Calculated properties

When C8H22N2O20 [P-1] (external pressure of 4.5 GPa) is calculated with r²SCAN+D3(BJ), the calculated Eg (direct) is 3.425 eV. In the lab, C8H22N2O20 (P-1) at ambient pressure shows an optical gap of 4.01 eV.